DFT results

At the OFR2 level, B2 MnPd (Pm-3m) (+2.4% biaxial strain in the (001) plane, other dimensions held) (remark: not the ground state) shows an average DOS within approximately ±0.2 eV of the Fermi level of 0.508 states/eV per atom, a ⟨vF⟩ of 5.456 10⁵ m/s, a spin polarisation near the Fermi level of -44.88 %, a largest atomic spin magnetic moment of 4.051 μB and a half-trace of the in-plane stress tensor (compression negative) of 5.176 GPa. In the lab, unstrained MnPd (CuAuI type, P4/mmm) shows an ordered moment of 4.4 μB (for Mn, 298 K, neutron diffraction).
At the DFT (r2SCAN) level, tetragonal ZrPt₆Cu (P4/mmm) (under 16 GPa pressure) shows an average DOS within approximately ±0.2 eV of the Fermi level of 0.769 states/eV per atom.
At the DFT (r2SCAN) level, tetragonal RuFe₃Zn₄ (P4/mmm) (in the unit cell of RuFe₃Al₄) (remark: doubtful: it relaxed to a cell whose proportions differ from the given one's by over 8%) shows an average DOS within approximately ±0.2 eV of the Fermi level of 0.506 states/eV per atom, a spin polarisation near the Fermi level of -48.86 % and a largest atomic spin magnetic moment of 2.802 μB.
At the DFT (PBEsol) level, Mn2Mo3Pt2Ni3 (P4/mmm) (+2% biaxial strain in the (110) plane) shows an average DOS within approximately ±0.2 eV of the Fermi level of 0.871 states/eV per atom, a spin polarisation near the Fermi level of -5.64 %, an E(ε) − E(0) of 8.954 meV per atom and a half-trace of the in-plane stress tensor (compression negative) of 5.157 GPa.
At the optB88-vdW level, tetragonal bromine (I4/mmm) shows an average DOS within approximately ±0.2 eV of the Fermi level of 0.498 states/eV per atom and a ⟨vF⟩ of 11.27 10⁵ m/s.
According to WC, fluorite-type AuIn₂ (+0.75% [111] uniaxial strain) has an average DOS within approximately ±0.2 eV of the Fermi level of 0.346 states/eV per atom and a ⟨vF⟩ of 11.54 10⁵ m/s.
According to DFT (r2SCAN), orthorhombic FePt₃B₄ (Pmm2) (in the unit cell of FeNi₃B₄) has an average DOS within approximately ±0.2 eV of the Fermi level of 0.284 states/eV per atom.
According to DFT (PBEsol), Mn2Ni4PtPd (Pmmm) (+1.5% biaxial strain in the (001) plane) has an average DOS within approximately ±0.2 eV of the Fermi level of 1.001 states/eV per atom, a spin polarisation near the Fermi level of 10.07 %, a largest atomic spin magnetic moment of 3.369 μB, an E(ε) − E(0) of 3.993 meV per atom and a half-trace of the in-plane stress tensor (compression negative) of 3.614 GPa.
At the optB88-vdW level, orthorhombic In₂B₂NAs₃ (Amm2) (remark: doubtful) shows an average DOS within approximately ±0.2 eV of the Fermi level of 0.404 states/eV per atom.
At the DFT-LDA level, monoclinic Mn₂Fe₃Co₂Pt (C2/m) shows an average DOS within approximately ±0.2 eV of the Fermi level of 0.721 states/eV per atom, a spin polarisation near the Fermi level of 21.29 % and a largest atomic spin magnetic moment of 2.928 μB.
According to DFT (PBEsol), tetragonal Ta₂Nb₅ (I4/mmm) ((001)-plane biaxial strain: +2%) has an average DOS within approximately ±0.2 eV of the Fermi level of 1.473 states/eV per atom, an E(ε) − E(0) of 10.60 meV per atom and a half-trace of the in-plane stress tensor (compression negative) of 5.014 GPa.
According to DFT (r2SCAN), monoclinic Pb₂Ge₃C (Cm) (under 8 GPa pressure) has an average DOS within approximately ±0.2 eV of the Fermi level of 0.086 states/eV per atom.
At the DFT (PBEsol) level, tetragonal CaLaNi₄Ge₄ (P4/mmm) shows an average DOS within approximately ±0.2 eV of the Fermi level of 0.756 states/eV per atom, a Voigt–Reuss–Hill shear modulus of 41.62 GPa, an E_VRH of 110.8 GPa, an elastic stiffness c11 of 188.5 GPa, an elastic stiffness c12 of 59.22 GPa and an elastic stiffness c13 of 82.06 GPa.
According to TM, monoclinic Ti₆Si₂BC (C2/m) (+2% equibiaxial strain in (001), other strain components zero) has an average DOS within approximately ±0.2 eV of the Fermi level of 0.681 states/eV per atom.
At the TASK level, Pd2Pt6Zr (Imm2) shows an average DOS within approximately ±0.2 eV of the Fermi level of 0.818 states/eV per atom.
At the hybrid DFT (HSE06) level, orthorhombic Mn₃FeZn₂Al₂ (Fmmm) shows an average DOS within approximately ±0.2 eV of the Fermi level of 0.243 states/eV per atom, a spin polarisation near the Fermi level of -15.74 % and a largest atomic spin magnetic moment of 4.146 μB.
According to DFT (PBEsol), monoclinic Pd₇Li₃ (C2/m) has an average DOS within approximately ±0.2 eV of the Fermi level of 0.785 states/eV per atom.
According to revTPSS, Ca3Ag2Al (P4/mmm) has an average DOS within approximately ±0.2 eV of the Fermi level of 0.658 states/eV per atom.
At the DFT (r2SCAN) level, gamma-nickel ((110)-plane biaxial strain: +1.5%) shows an average DOS within approximately ±0.2 eV of the Fermi level of 1.432 states/eV per atom, a ⟨vF⟩ of 3.180 10⁵ m/s, a spin polarisation near the Fermi level of -80.63 % and a largest atomic spin magnetic moment of 0.766 μB. Measurements on unstrained Ni (Fm-3m) find an ordered moment of 0.62 μB (for Ni, neutron scattering).
According to OFR2, monoclinic HfZrI₄Cl₂ (C2) ((001)-plane biaxial strain: +1%) (remark: doubtful) has an average DOS within approximately ±0.2 eV of the Fermi level of 0.408 states/eV per atom.
At the HISS level, tetragonal YMnFeGe₂ (I-4m2) ((001)-plane biaxial strain: +0.75%) shows an average DOS within approximately ±0.2 eV of the Fermi level of 0.324 states/eV per atom, a spin polarisation near the Fermi level of -23.32 % and a largest atomic spin magnetic moment of 3.783 μB.
According to DFT (PBEsol), tetragonal LuYIn₆ (P4/mmm) (remark: doubtful) has an average DOS within approximately ±0.2 eV of the Fermi level of 0.404 states/eV per atom.
At the DFT (PBEsol) level, Sr2Mn4GaSi3 (Amm2) shows an average DOS within approximately ±0.2 eV of the Fermi level of 0.573 states/eV per atom, a spin polarisation near the Fermi level of -23.92 % and a largest atomic spin magnetic moment of 2.118 μB.
At the DFT (PBEsol) level, Gd4BiSbO4 (P4/mmm) shows an average DOS within approximately ±0.2 eV of the Fermi level of 0.145 states/eV per atom, a spin polarisation near the Fermi level of -8.56 %, a Voigt–Reuss–Hill shear modulus of 36.21 GPa, an E_VRH of 93.15 GPa, an elastic stiffness c11 of 135.8 GPa and an elastic stiffness c12 of 65.90 GPa.
According to hybrid DFT (HSE06), tetragonal PrNiSi (I4₁md) has an average DOS within approximately ±0.2 eV of the Fermi level of 0.505 states/eV per atom, a spin polarisation near the Fermi level of -0.21 % and a largest atomic spin magnetic moment of 2.009 μB.
At the DFT (PBEsol) level, monoclinic AgCu (P2₁/m) (+1.5% [001] uniaxial strain, lateral dimensions fixed) shows an average DOS within approximately ±0.2 eV of the Fermi level of 0.308 states/eV per atom, an E(ε) − E(0) of 1.731 meV per atom and a uniaxial stress (+ tensile, − compressive) of 2.803 GPa.
According to hybrid DFT (HSE06), tetragonal Zr₂RuGe₂ (P4/mbm) has an average DOS within approximately ±0.2 eV of the Fermi level of 0.234 states/eV per atom.
At the HISS level, Ta2TiMoSi4 (Pmm2) shows an average DOS within approximately ±0.2 eV of the Fermi level of 0.296 states/eV per atom.
According to BEEF-vdW, tetragonal AlGa₂ (I4/mmm) (in the unit cell of InGa₂) has an average DOS within approximately ±0.2 eV of the Fermi level of 0.467 states/eV per atom.
At the DFT (r2SCAN) level, trigonal TiTaNbMo₆ (P312) shows an average DOS within approximately ±0.2 eV of the Fermi level of 0.673 states/eV per atom.
At the TASK level, NbMo2Se4Te2 (P3m1) shows an average DOS within approximately ±0.2 eV of the Fermi level of 0.434 states/eV per atom.
According to r²SCAN+D3(BJ), tetragonal In₃GaAs₄ (I4/mmm) (under 2 GPa pressure) has an average DOS within approximately ±0.2 eV of the Fermi level of 0.520 states/eV per atom.